Task: estimate the PBE result for ordered Nb0.25Ta0.75P in Pm (uniaxial [100] strain of +2.4%).
Answer: lattice constant a 6.190 angstrom, cell length b 3.370 angstrom, cell parameter along the c axis 6.297 angstrom, mass density 9.604 g/cm3, avg. NN distance rNN 2.502 angstrom and shortest Nb–X distance (X in the first shell) 2.502 angstrom

Task: estimate the PBEsol result for PbAl2ZrO6 in Imm2 (-1.5% biaxial strain in the (010) plane).
Answer: lattice constant a 5.291 angstrom, cell length b 7.556 angstrom, cell parameter along the c axis 5.185 angstrom, mass density 7.184 g/cm3, avg. NN distance rNN 1.959 angstrom and shortest Pb–X distance (X in the first shell) 2.307 angstrom

Q: What does PBEsol give for quartz (silicon dioxide) in P3221?
A: The lattice constant a is 4.948 angstrom, the cell parameter along the c axis is 5.441 angstrom, the mass density is 2.594 g/cm3, the avg. NN distance rNN is 1.621 angstrom, the shortest Si–X distance (X in the first shell) is 1.621 angstrom and the largest Si–ligand distance in the first coordination shell is 1.624 angstrom.
Measurements on it find a = 4.9, c = 5.4 Å (quartz, single crystal) and a density of 2.65 g/cm³ (α-quartz (low quartz)).

Task: estimate the PBEsol result for fluorite-type Al2Cu in Fm-3m.
Answer: lattice constant a 5.723 angstrom, mass density 4.165 g/cm3, avg. NN distance rNN 2.478 angstrom, shortest Cu–X distance (X in the first shell) 2.478 angstrom and largest Cu–ligand distance in the first coordination shell 2.478 angstrom
Measurements on Al2Cu (θ, I4/mcm) find a density of 4.36 g/cm³.

Task: estimate the r2SCAN result for ordered Mg0.25Cd0.75S0.375Se0.625 in Cm (+2% equibiaxial strain in (001)).
Answer: lattice constant a 29.09 angstrom, cell length b 4.331 angstrom, cell parameter along the c axis 7.218 angstrom, mass density 4.613 g/cm3, avg. NN distance rNN 2.569 angstrom and shortest S–X distance (X in the first shell) 2.458 angstrom

Task: estimate the PBE result for Zr6FeTe2 in P-62m (-1.5% biaxial strain in the (0001) plane).
Answer: lattice constant a 7.717 angstrom, cell parameter along the c axis 3.650 angstrom, mass density 7.573 g/cm3, avg. NN distance rNN 2.806 angstrom, shortest Fe–X distance (X in the first shell) 2.596 angstrom and largest Fe–ligand distance in the first coordination shell 2.596 angstrom
Measurements on unstrained Zr6FeTe2 (P-62m) find a = 7.752, c = 3.626 Å (single crystal, single-crystal diffraction).

Task: estimate the PBEsol result for GaIn2Sb3 in Imm2.
Answer: lattice constant a 4.502 angstrom, cell length b 13.51 angstrom, cell parameter along the c axis 6.369 angstrom, mass density 5.700 g/cm3, avg. NN distance rNN 2.704 angstrom and shortest Sb–X distance (X in the first shell) 2.647 angstrom

Task: estimate the PBE+U result for K2Ni3MnF12 in R-3m.
Answer: lattice constant a 7.192 angstrom and cell parameter along the c axis 18.29 angstrom

Task: estimate the r2SCAN+D3(BJ) result for Mo3S7TaTe in Cm (-1.5% equibiaxial strain in (100)).
Answer: lattice constant a 25.81 angstrom, cell length b 3.209 angstrom, cell parameter along the c axis 5.548 angstrom, mass density 6.072 g/cm3, avg. NN distance rNN 2.427 angstrom and shortest S–X distance (X in the first shell) 2.386 angstrom

Task: estimate the PBE+D3(BJ) result for ZrPtS4 in P2/m (-4.5% uniaxial strain along [010]).
Answer: lattice constant a 5.714 angstrom, cell length b 3.446 angstrom, cell parameter along the c axis 5.886 angstrom, mass density 5.942 g/cm3, avg. NN distance rNN 2.438 angstrom and shortest Pt–X distance (X in the first shell) 2.401 angstrom

Q: What does PBE give for O4RuTi in P-421m (uniaxial [001] strain of -1%)?
A: The lattice constant a is 4.682 angstrom, the cell parameter along the c axis is 5.820 angstrom, the mass density is 5.543 g/cm3, the avg. NN distance rNN is 1.948 angstrom, the shortest Ti–X distance (X in the first shell) is 1.949 angstrom and the largest Ti–ligand distance in the first coordination shell is 2.015 angstrom.

Q: What does PBE give for Sr2HfRuO6 in C2/m?
A: The lattice constant a is 9.866 angstrom, the cell length b is 5.698 angstrom, the cell parameter along the c axis is 5.736 angstrom, the mass density is 6.960 g/cm3, the avg. NN distance rNN is 2.124 angstrom and the angle between the a and c axes of the conventional cell is 125.4 deg.